Simulation summary

Calculations on ZnZrIrNi in F-43m with SevenNet-l3i5 (machine-learned potential) (remark: without LO-TO splitting) yield a highest optical phonon frequency at Γ of 144 cm⁻¹.
Calculations on In₄BiSb₃ in I4mm with DFT (PBEsol) (remark: doubtful: it relaxed to a cell whose proportions differ from the given one's by over 8%; without LO-TO splitting) yield a highest optical phonon frequency at Γ of 141 cm⁻¹.
With MACE-MPA-0 (machine-learned potential), we obtain for In₂AlAs₂Sb in P3m1 (remark: without LO-TO splitting) a highest optical phonon frequency at Γ of 286 cm⁻¹.
Calculations on Rb₂SiF₂Cl₄ in C2/m with r2SCAN meta-GGA (remark: without LO-TO splitting) yield a highest optical phonon frequency at Γ of 841 cm⁻¹.
Calculations on Co2N in Pnnm (+3.6% shear strain between [001] and [100]) with DFT (PBEsol) (remark: without LO-TO splitting) yield a highest optical phonon frequency at Γ of 637 cm⁻¹.
Calculations on Mg₂Pb₃S₃Se₂ in R-3m ((10-10)-plane biaxial strain: +1%) with r2SCAN meta-GGA (remark: without LO-TO splitting) yield a highest optical phonon frequency at Γ of 301 cm⁻¹.
With HSE06+D3, we obtain for TeAsBr in P6₃mc (in the unit cell of TeAsCl) (remark: without LO-TO splitting) a highest optical phonon frequency at Γ of 256 cm⁻¹.
Calculations on NaCd₂AlS₄ in I-42m (in the unit cell of NaMg₂AlS₄) with DFT (PBEsol) (remark: without LO-TO splitting) yield a highest optical phonon frequency at Γ of 466 cm⁻¹.
Calculations on Au4Si in I-42m with DFT-LDA (remark: without LO-TO splitting) yield a highest optical phonon frequency at Γ of 341 cm⁻¹.
Calculations on Hf₂Pt₃Al in R-3m with DFT (PBEsol) (remark: without LO-TO splitting) yield a highest optical phonon frequency at Γ of 397 cm⁻¹.
Calculations on TlNiF₆ in R-3 with DFT (PBEsol) (remark: without LO-TO splitting) yield a highest optical phonon frequency at Γ of 514 cm⁻¹.
With HSE06 hybrid DFT, we obtain for TiNb₃C₄ in Pm-3m (remark: without LO-TO splitting) a highest optical phonon frequency at Γ of 622 cm⁻¹.
With r2SCAN+D3(BJ), we obtain for Nb₃SeTe₈ in C2/m (remark: without LO-TO splitting) a highest optical phonon frequency at Γ of 241 cm⁻¹.
Calculations on PbO₂ in I4/m (under uniaxial strain of -3% in the [110] direction) with CHGNet 0.3.0 (machine-learned potential) (remark: without LO-TO splitting) yield a highest optical phonon frequency at Γ of 551 cm⁻¹. Measurements on unstrained PbO2 (P42/mnm) find a highest zone-centre phonon of 653 cm⁻¹ (Raman).
Calculations on I in P2/c (+2% biaxial strain in the (001) plane) with rVV10 (remark: without LO-TO splitting) yield a highest optical phonon frequency at Γ of 140 cm⁻¹. Measurements on unstrained I (Cmce) find a highest zone-centre phonon of 189.7 cm⁻¹ (Raman spectroscopy).
Calculations on PtSSe in P-3m1 with rVV10 (remark: without LO-TO splitting) yield a highest optical phonon frequency at Γ of 306 cm⁻¹.
With DFT (PBEsol), we obtain for MgHgO₂ in R-3m (under an applied pressure of 4 GPa) (remark: without LO-TO splitting) a highest optical phonon frequency at Γ of 688 cm⁻¹.
Calculations on TiMoSi₂C₄ in P3m1 (under an applied pressure of 12 GPa) with HSE06 hybrid DFT (remark: without LO-TO splitting) yield a highest optical phonon frequency at Γ of 852 cm⁻¹.
With r2SCAN meta-GGA, we obtain for AgCd₂InS₄ in I-42m (under an applied pressure of 1.5 GPa) (remark: without LO-TO splitting) a highest optical phonon frequency at Γ of 322 cm⁻¹.
Calculations on Zn7S3Te4 in Imm2 (+4.5% shear strain between [001] and [100]) with r2SCAN meta-GGA (remark: without LO-TO splitting) yield a highest optical phonon frequency at Γ of 323 cm⁻¹.
Calculations on Ge₂BiSbSe₅ in Cm (under uniaxial strain of +0.5% in the [100] direction) with SevenNet-0 (machine-learned potential) (remark: without LO-TO splitting) yield a highest optical phonon frequency at Γ of 176 cm⁻¹.
Calculations on SrMgPd2Ga in I-4m2 with PET-OMAD-S (machine-learned potential) (remark: without LO-TO splitting) yield a highest optical phonon frequency at Γ of 270 cm⁻¹.
Calculations on ScAl₂Si in Cmcm with DFT (PBEsol) (remark: without LO-TO splitting) yield a highest optical phonon frequency at Γ of 364 cm⁻¹.
With HSE06 hybrid DFT, we obtain for L12 FePd₃ (under an applied pressure of 10 GPa) (remark: without LO-TO splitting) a highest optical phonon frequency at Γ of 245 cm⁻¹.
Calculations on Ti2NiH2 in I4/mmm with HISS (remark: doubtful: it relaxed to a cell whose proportions differ from the given one's by over 8%; without LO-TO splitting) yield a highest optical phonon frequency at Γ of 1432 cm⁻¹.
With DFT (PBEsol), we obtain for Al6PAs5 in C222 (-1.5% biaxial strain in the (001) plane) (remark: without LO-TO splitting) a highest optical phonon frequency at Γ of 420 cm⁻¹.
With DFT-LDA, we obtain for Li₄OI₂ in I4/mmm (in the unit cell of Li₄OBr₂) (remark: without LO-TO splitting) a highest optical phonon frequency at Γ of 649 cm⁻¹.
With PET-OMat-S (machine-learned potential), we obtain for Mg₂ZnN₂ in C2/m (remark: without LO-TO splitting) a highest optical phonon frequency at Γ of 648 cm⁻¹.
Calculations on Na₄InI₅ in Immm with r2SCAN meta-GGA (remark: without LO-TO splitting) yield a highest optical phonon frequency at Γ of 155 cm⁻¹.
With DFT (PBEsol), we obtain for orthorhombic RuB₂ (under biaxial strain of +1% in the (100) plane, other dimensions fixed) (remark: without LO-TO splitting) a highest optical phonon frequency at Γ of 818 cm⁻¹.
With HISS, we obtain for YZnGa5 in P4/mmm (remark: without LO-TO splitting) a highest optical phonon frequency at Γ of 225 cm⁻¹.
With DFT (PBEsol), we obtain for Sc₆Bi₂SbS₃ in C2/m (under uniaxial strain of +0.8% in the [010] direction) (remark: without LO-TO splitting) a highest optical phonon frequency at Γ of 314 cm⁻¹.